First-principles data

orthorhombic TiHfCr (space group Imma, orthorhombic)
functional: MACE-MPA-0 (machine-learned potential)
remark: without LO-TO splitting
highest optical phonon frequency at Γ: 242 cm-1

rhombohedral CdGe₃Se₂Te₂ (space group R3m, rhombohedral)
functional: DFT-HSE06
calculated band-gap energy: 0.71 eV

tetragonal Rb₂GeBr₂I₂ (space group I4/mmm, tetragonal)
functional: WC
heat of formation: -1.54 eV atom⁻¹

BaSbH (space group P1), +1.5% biaxial strain in the (010) plane
functional: DFT-r2SCAN
calculated minimum vertical band gap: 0.620 eV

zinc-blende gallium mononitride (space group F4̄3m, cubic), -1.6% uniaxial strain along [110]
functional: DFT-PBEsol
cell volume per atom: 11.3 A^3/atom
experimental value: unstrained GaN (P63mc): volume = 11.52 Å³/atom (diffraction)

tetragonal LaY₄ (space group I4/m, tetragonal)
functional: WC
near-Fermi-level density of states (DOS, window half-width ≈ 0.2 eV): 1.706 states/eV per atom

Hg3STe2 (space group P1)
functional: DFT-HSE06
calculated band-gap energy: 1.85 eV

cubic Pd₂CuIn (space group Fm3̄m, cubic)
functional: BEEF-vdW
near-Fermi-level density of states (DOS, window half-width ≈ 0.2 eV): 0.416 states/eV per atom
⟨vF⟩: 8.005 10⁵ m/s

tetragonal Sr₂AlTaO₆ (strontium aluminum tantalate) (space group P4/mmm, tetragonal), P4/mmm order with 67% unlike pairs
functional: DFT-PBEsol
strong optical absorption onset E_onset at 10 μm⁻¹: 3.713 eV
reflectance at 589 nm: 15.58 %
refractive index at a wavelength of 589 nm: 2.304
optical extinction coefficient at a wavelength of 589 nm: 0.000
refractive index at a wavelength of 193 nm: 2.030
optical extinction coefficient at a wavelength of 193 nm: 0.605

monoclinic IrCo₂Ni₂ (space group C2/m, monoclinic)
functional: DFT-PBEsol
cell volume per atom: 11.3 A^3/atom

Bi2GeO5 (space group Cmc21)
functional: DD-r²SCANH
calculated band-gap energy: 4.26 eV
experimental value: Bi2GeO5 (orthorhombic, Cmc21): optical gap = 3.35 eV (powder, nanostructure, from absorption edge near 370 nm, nanosheet microflowers, UV-vis diffuse reflectance)

orthorhombic SnGePb₆ (space group Pmm2, orthorhombic), at 1 GPa
functional: DFT-r2SCAN
calculated band-gap energy: 0.00 eV